r2SCAN predicts that Ag substituting for Au in AuCu2 [I4/mmm] (11.1% Ag) has a lattice constant a of 3.065 Å, a lattice constant c of 8.628 Å, a mean distance from the doped site to its 14 nearest neighbours of 2.789 Å and a change in volume per atom of -0.160 %.
N12 predicts that a neutral Zn interstitial in BaMgZn2Al2 [P-3m1] (24-atom cell, from the pure elements) has a formation energy of 0.66 eV.
HSE06 gives a neutral Br interstitial in KAs4O6Br [P6/mmm] (36-atom cell) a calculated widest gap near the Fermi level of 2.627 eV, a calculated gap between filled and empty levels of 1.505 eV, a net spin moment of the cell of 1 μB and a largest spin moment on one atom of 0.396 μB.
AM05 predicts that the YRh₂As₂(100) surface [#129] (8.3 Å thick) (remark: doubtful: it includes the strain energy of another functional's geometry) has a surface energy of 1.18 J/m2.
SevenNet-l3i5 (machine-learned potential) gives HfTi₂C₂N [#107] a bulk modulus of 237 GPa.
PBEsol+D3 gives the BaLaNO(11-20) surface [#160] (5.7 Å thick) an electron affinity of 1.48 eV.
r2SCAN predicts that the Ni₇In₃(100) surface [#12] (6.5 Å thick) has a work function of 4.26 eV.
MGGAC predicts that a film with its surfaces parallel to the (10-10) planes of Mo₂Zn (approx. thickness: 12 Å, orientation: {211} (parent cubic basis), substitution: Nb for outermost Mo) (remark: doubtful) has a work function of 3.69 eV.
PBE0@PBE predicts that 2H-tungsten ditelluride has a calculated smallest direct gap of 2.091 eV.
optB88-vdW predicts that the (010) surface of Y3Pt2PdIn2Sn [Amm2] (13.3 Å film) has a work function of 3.25 eV.
HSE06 gives a neutral Zr-on-In antisite in ZrIn2Ga [I4/mmm] (36-atom cell) a density of states within about 0.4 eV of the Fermi level of 0.291 states/eV per atom.
HSE06 gives AgCu₂AsS₄ [#31] (remark: doubtful: two programs disagree under PBEsol) a median energy of the optical transitions of 5.839 eV.
PBEsol gives an I dopant on a Te site (ITe) (site 3 of 5) in ordered Pb₂SnS₀.₅Te₂.₅ [#156] (sublattice concentration 1/20) (remark: doubtful) a substitution energy of -0.22 eV.
r²SCAN+rVV10 gives a Nb dopant on a Mo site (NbMo) (site 2 of 2) in Mo₂AlC [#160] (sublattice concentration 1/14) a density of states within about 0.4 eV of the Fermi level of 0.540 states/eV per atom.
HSE06 predicts that the Eu₂PI(11-20) surface [#166] (4.3 Å thick) has a magnetic moment of 3.50 μB/atom.
PBEsol gives the Pd₂Ni(010) surface [#71] (9.2 Å thick) a calculated band gap of 0.00 eV.
HISS predicts that the ordered NaCl₀.₈Br₀.₂(010) surface [#12] (6.0 Å thick) has a calculated smallest direct gap of 5.564 eV.
PBEsol predicts that KNa₂Au₃AsP [#160] has a formation energy of -0.41 eV/atom.
HSE06 predicts that a Fe dopant on a Cu site (FeCu) (site 3 of 3) in Y₄CoCu₃ [#25] (sublattice concentration 1/12) has a density of states within about 0.4 eV of the Fermi level of 0.653 states/eV per atom.
PBEsol predicts that the BaAu₂ZnIn(100) surface [#119] (4.5 Å thick) has a surface energy of 0.78 J/m2.
HSE06 predicts that NbW₂ [#65] has a calculated band gap of 0.00 eV.
WC gives a film with its surfaces parallel to the (110) planes of ordered PdIn₀.₅Al₀.₅ (t ≈ 9 Å, outermost Al atoms replaced with Zn) (remark: doubtful) a density of states within about 0.2 eV of the Fermi level of 0.411 states/eV per atom.
TM gives a film with its surfaces parallel to the (010) planes of VRh₅ (t ≈ 11 Å, outermost Rh atoms replaced with Ir) a density of states within about 0.2 eV of the Fermi level of 0.972 states/eV per atom.
r2SCAN gives a neutral missing Yb atom (VYb) in YbNi₂Si₂ [#139] (25-atom supercell, referenced to the pure elements) a formation energy of 4.19 eV.
PBEsol gives Cd₂₅Fe₂S₂₇ [#44] (near configuration) (remark: doubtful: the moment doesn't fit the electron count, so bands are partly filled on this k-mesh) a net spin moment of the cell of 8.75 μB and a largest spin moment on one atom of 3.442 μB.
r2SCAN predicts that Ta2Cr3Fe [R-3m] has a density of states within about 0.4 eV of the Fermi level of 0.768 states/eV per atom, a spin polarisation near the Fermi level of 27.25 % and a largest spin moment on one atom of 2.372 μB.
HSE06 gives TiCu₂F₈ [#164] a largest spin moment on one atom of 0.875 μB.
HSE06 predicts that a Pb dopant on an In site (PbIn) (site 1 of 5) in ordered BaIn₃.₅Al₀.₅ [#21] (sublattice concentration 1/21) (remark: doubtful: it includes the strain energy of another functional's geometry) has a substitution energy of 0.28 eV.
rVV10 predicts that germanium monosulfide [#186] has a volume of 23.3 Å³/atom. Experiment gives GeS (Pnma) a volume of 20.48 Å³/atom (diffraction).
optB88-vdW predicts that ordered PtS₀.₂₅Se₁.₇₅ [#156] has a density of states within about 0.4 eV of the Fermi level of 0.211 states/eV per atom.
HSE06 gives the MgSc₄PdCu₂(11-20) surface [#166] (7.0 Å thick) a work function of 3.63 eV.
MGGAC predicts that TaNb₆C₂N₅ [#187] has a density of states within about 0.4 eV of the Fermi level of 0.366 states/eV per atom.